Task: estimate the MS2 result for TaNbSi<sub>4</sub> in P2.
Answer: density of states within about 0.4 eV of the Fermi level 0.292 states/eV per atom

Task: estimate the PBEsol result for a (100) slab of Ca<sub>2</sub>SnO<sub>4</sub> (dicalcium stannate) in Pbam (8.6 Å thick film).
Answer: ionization potential 5.65 eV

Task: estimate the r2SCAN result for B20 rhodium monogermanide.
Answer: lattice constant a 4.905 Å
Experimentally, it has a = 4.859 Å (295 K, powder X-ray diffraction).

Q: What does MACE-MPA-0 (machine-learned potential) give for HfZrGeSiO<sub>8</sub> in I-4?
A: The elastic Debye temperature is 564.7 K.

Q: What does PBE give for a (100) slab of SnSi<sub>2</sub>CGe<sub>2</sub> in Imm2 (5.8 Å thick film)?
A: The work function is 4.73 eV.

Q: What does MACE-MPA-0 (machine-learned potential) give for a (100) slab of orthorhombic ruthenium diboride (5.7 Å thick film)?
A: The surface energy is 2.34 J/m².

Q: What does PBE give for Al substituting for Zn in Mg2Zn2S3Te in Amm2 (1 in 8)?
A: The lattice constant a is 4.105 Å, the lattice constant b is 8.178 Å, the lattice constant c is 11.54 Å, the mean distance from the doped site to its 4 nearest neighbours is 2.409 Å and the change in volume per atom is 1.034 %.

Q: What does LDA give for the Ti<sub>Hf</sub><sup>0</sup> defect in Hf<sub>2</sub>TiS<sub>6</sub> in P-3m1 (pure-element reservoirs, 36-atom supercell) (remark: doubtful: it includes the strain energy of another functional's geometry)?
A: The defect formation energy is 0.82 eV.

Task: estimate the revPBE+D3(BJ) result for In<sub>9</sub>AlGa<sub>2</sub>Te<sub>3</sub>Se<sub>9</sub> in P31m.
Answer: theoretical band gap 0.53 eV

Q: What does LDA give for a (001) slab of HfC (hafnium monocarbide) (thickness ≈ 12 Å, V substituted for the outermost Hf) (remark: doubtful)?
A: The density of states within about 0.2 eV of the Fermi level is 0.228 states/eV per atom.

Q: What does TASK give for the H<sub>i</sub><sup>0</sup> defect in Ge<sub>3</sub>Si in P-1 (32-atom host supercell) (remark: doubtful: the moment doesn't fit the electron count, so bands are partly filled on this k-mesh)?
A: The theoretical widest gap near the Fermi level is 0.599 eV and the theoretical gap between filled and empty levels is 0.000 eV.

Task: estimate the SCAN result for TiSnO4 in Cmmm.
Answer: theoretical smallest direct gap 2.083 eV

Task: estimate the r2SCAN result for Cs3SnPb2Br9 in P-3m1.
Answer: mean electron mass 0.20 electron masses

Q: What does r²SCAN+D3(BJ)-ATM give for the Mg<sub>Zn</sub><sup>0</sup> defect (site 1 of 4) in Mg<sub>3</sub>Zn<sub>5</sub>O<sub>8</sub> in Cm (pure-element reservoirs, 32-atom supercell) (remark: doubtful: it includes the strain energy of another functional's geometry)?
A: The defect formation energy is -2.50 eV.

Q: What does PBEsol give for GeSiN<sub>2</sub>O in P2<sub>1</sub>?
A: The lattice constant a is 5.372 Å, the lattice constant b is 4.988 Å, the lattice constant c is 5.388 Å, the density is 3.726 g/cm³, the mean distance to the nearest neighbour is 1.699 Å and the β of the conventional cell is 116.7 °.

Task: estimate the PBEsol result for the Va<sub>P</sub><sup>0</sup> defect (site 2 of 2) in MgSiP<sub>2</sub>O<sub>8</sub> in Amm2 (24-atom host supercell) (remark: doubtful: the moment doesn't fit the electron count, so bands are partly filled on this k-mesh).
Answer: net spin moment of the cell 2.384 μB and largest spin moment on one atom 0.681 μB

Task: estimate the PBEsol result for a (001) slab of AgCuSn in I4/mmm (6.6 Å thick film) (remark: doubtful).
Answer: density of states within about 0.2 eV of the Fermi level 0.419 states/eV per atom

Task: estimate the PET-OMat-S (machine-learned potential) result for Bi<sub>3</sub>FeNi<sub>2</sub>S<sub>8</sub> in R-3m.
Answer: volume 21.3 Å³ per atom

Q: What does r²SCAN+D3(BJ) give for In<sub>3</sub>Ga<sub>3</sub>Al<sub>2</sub>As<sub>8</sub> in Pm?
A: The mean electron mass is 0.07 electron masses.

Q: What does PBE give for a (010) slab of PdNiGe in Amm2 (5.5 Å thick film)?
A: The mean distance to the nearest neighbour is 2.398 Å, the distance between the film's outermost nuclei is 4.267 Å and the shortest distance between two atoms is 2.314 Å.

Task: estimate the PBE result for a (10-11) slab of Ni<sub>3</sub>S<sub>2</sub> (nickel subsulphide) (thickness t ≈ 12 Å).
Answer: theoretical band gap 0.00 eV

Q: What does LDA give for a (110) slab of C1b MnPtSb (6.6 Å thick film) (remark: doubtful)?
A: The density of states within about 0.2 eV of the Fermi level is 0.332 states/eV per atom and the spin polarisation near the Fermi level is 36.99 %.

Task: estimate the PBEsol result for Fe<sub>2</sub>Ni in Immm.
Answer: density of states within about 0.2 eV of the Fermi level 0.829 states/eV per atom, mean Fermi velocity 3.104 10⁵ m/s, spin polarisation near the Fermi level -47.41 % and largest spin moment on one atom 2.522 μB

Task: estimate the PBE result for the P<sub>C</sub> defect in Si<sub>2</sub>CGe in R3m (1/7 substitution).
Answer: density of states within about 0.4 eV of the Fermi level 0.208 states/eV per atom

Q: What does PBEsol give for a (111) slab of Cs<sub>2</sub>GeCl<sub>6</sub> (caesium hexachlorogermanate) in Fm-3m (17.7 Å thick film)?
A: The surface energy is 0.07 J/m².

Q: What does PBEsol give for the (100) surface of TaPO5 in P4/nmm (12.9 Å film)?
A: The electron affinity is 5.15 eV.

Q: What does PBE+D3(BJ) give for an ultrathin sheet of VSnS<sub>4</sub> in C2/m (2 monolayers) (remark: doubtful: the cells may differ in a second way, such as a distortion that only some of them made, so their differences needn't come from the stated change)?
A: The cleavage energy is 0.40 J/m².

Task: estimate the LAK result for Mn<sub>2</sub>Al<sub>2</sub>PbGe in P4mm (remark: doubtful: it includes the strain energy of another functional's geometry).
Answer: energy of formation 0.30 eV per atom

Task: estimate the MACE-MPA-0 (machine-learned potential) result for BaCaRu<sub>2</sub>O<sub>6</sub> in Fm-3m (remark: doubtful: the cell and its end members may not have kept one structure).
Answer: energy of mixing from BaRuO3 and CaRuO3 in the Pm-3m structure 10.24 meV/atom

Task: estimate the PBEsol result for the Va<sub>Te</sub><sup>0</sup> defect (site 2 of 3) in Sn<sub>4</sub>S<sub>4</sub>SeTe<sub>3</sub> in Cm (24-atom host supercell).
Answer: mean outward shift of the defect site's first shell of neighbours 0.088 Å and largest shift of a host atom 0.418 Å

Q: What does PBEsol give for LuScSi2O7 in C2?
A: The lattice constant a is 6.625 Å, the lattice constant b is 8.644 Å and the lattice constant c is 4.707 Å.

Q: What does PBEsol give for FeSi-type AuBe (remark: doubtful)?
A: The density of states within about 0.4 eV of the Fermi level is 0.208 states/eV per atom.